{"formula": "Hf2ZrSe3Te3", "sg": "P3m1", "case": "Ta substituting for Hf (site 2 of 2), 1 in 8", "xc": "LDA", "DOS within ~0.4 eV of E_F [states/eV per atom]": 0.292}
{"formula": "β-Li3PO4", "case": "Si replacing P (Si_{P}), sublattice concentration 1/4", "xc": "MACE-MPA-0 (machine-learned potential)", "ΔE_sub [eV]": 1.01}
{"formula": "GaScO3", "sg": "R-3", "xc": "MACE-MPA-0+D3(BJ) (machine-learned potential)", "average volume per atom [Å^3/atom]": 11.6}
{"formula": "face-centered cubic Mg", "case": "Ga at a substitutional site (Ga_{Mg}), sublattice concentration 1/27", "xc": "r²SCAN", "DOS within ~0.4 eV of E_F [states/eV per atom]": 0.407}
{"formula": "anatase-type SnO2", "case": "P replacing O (P_{O}), sublattice concentration 1/20", "xc": "vdW-DF-cx", "total spin moment m_s of the cell [μB]": 1, "maximum local spin moment [μB]": 0.793}
{"formula": "E-phase NiTiSi", "xc": "PBE", "average volume per atom [Å^3/atom]": 13.2, "expt.": "volume 13.19 Å³/atom (diffraction)"}
{"formula": "SiGe", "sg": "R3m", "case": "neutral Ge vacancy (next to 1 Ge and 3 Si), 32-atom cell", "xc": "PBE", "mean radial displacement of the defect's first coordination shell (positive outward) [Å]": -0.199, "maximum host-atom displacement Δr_max [Å]": 0.558}
{"formula": "Rb3KH4", "sg": "Pm-3m", "xc": "PBEsol", "bulk modulus K [GPa]": 13}
{"formula": "fluorite-type CoSi2(1 1 0) slab", "case": "film 9.4 angstroms in thickness", "xc": "PW91", "DOS within ~0.2 eV of E_F [states/eV per atom]": 0.534}
{"formula": "TiTa2N3", "sg": "I4/mmm", "case": "(001) surface, 19.5 Å film", "xc": "PBEsol", "vacuum work function [eV]": 3.03}
{"formula": "MoTaGe2Si2(1 0 0) slab", "sg": "C2/m", "case": "film 8.1 angstroms in thickness", "xc": "PBEsol", "DOS within ~0.2 eV of E_F [states/eV per atom]": 0.598}
{"formula": "PbSnTe3", "sg": "R3m", "xc": "PET-OMAD-S (machine-learned potential)", "remark": "without LO-TO splitting", "ω_max(Γ) [cm^-1]": 157}
{"formula": "WMo3Cr4N8", "sg": "P-3m1", "xc": "r²SCAN", "remark": "doubtful: the cell and its end members may not have kept one structure", "enthalpy of mixing ΔH_mix from the P-3m1 end members CrMoN2 and CrWN2 [meV atom⁻¹]": -1.993}
{"formula": "MnP-type VS(0 0 1) slab", "case": "film 11.4 angstroms in thickness", "xc": "PBEsol", "DOS within ~0.2 eV of E_F [states/eV per atom]": 0.864}
{"formula": "MgSiSb2(0 1 0) slab", "sg": "Pna2_1", "case": "film 13.5 angstroms in thickness", "xc": "HSE06@PBE", "ionization potential [eV]": 5.20}
{"formula": "hcp Co(0001) slab", "case": "film 12.1 angstroms in thickness", "xc": "rSCAN", "DOS within ~0.2 eV of E_F [states/eV per atom]": 0.566, "near-E_F spin polarization [%]": -54.37, "maximum local spin moment [μB]": 1.975}
{"formula": "B1 HfC(0 0 1) slab", "case": "film 11.4 angstroms in thickness", "xc": "PBEsol", "remark": "doubtful: it includes the strain energy of another functional's geometry", "surface energy γ [J/m²]": 1.94, "expt.": "HfC (phase not stated): mean surface energy 1.825 J/m² (1773 K, multiphase equilibrium)"}
{"formula": "MnP-type NiSi(0 0 1) slab", "case": "film 14.0 angstroms in thickness", "xc": "WC", "vacuum work function [eV]": 4.35, "expt.": "NiSi (Pnma): work function 4.84 eV (approximate value)"}
{"formula": "Al10MoNb", "sg": "R-3", "case": "Mn replacing Mo (Mn_{Mo}), sublattice concentration 1/4", "xc": "PBE", "DOS within ~0.4 eV of E_F [states/eV per atom]": 0.253, "near-E_F spin polarization [%]": -0.30}
{"formula": "Al4GaAs3Sb2", "sg": "Cm", "case": "Si replacing Sb (Si_{Sb}) (site 1 of 2), sublattice concentration 1/6", "xc": "PBEsol+D3(BJ)", "remark": "doubtful", "total spin moment m_s of the cell [μB]": 0.000, "maximum local spin moment [μB]": 0.000}
{"formula": "rock salt HfN(1 1 0) slab", "case": "film 6.4 angstroms in thickness", "xc": "PET-MAD-S 1.6 (machine-learned potential)", "surface energy γ [J/m²]": 2.85}
{"formula": "In4TeSe2S", "sg": "P3m1", "xc": "PBE+D3(BJ)", "formation enthalpy [eV atom⁻¹]": -0.44}
{"formula": "Th2SiGe(0 1 0) slab", "sg": "Pmc2_1", "case": "film 11.7 angstroms in thickness", "xc": "PET-MAD-S 1.6 (machine-learned potential)", "surface energy γ [J/m²]": 1.45}
{"formula": "PbTiCl6", "sg": "R3", "case": "sheet, 2 layers", "xc": "PBE+D3(BJ)", "CBM effective mass [m_e]": 4.93}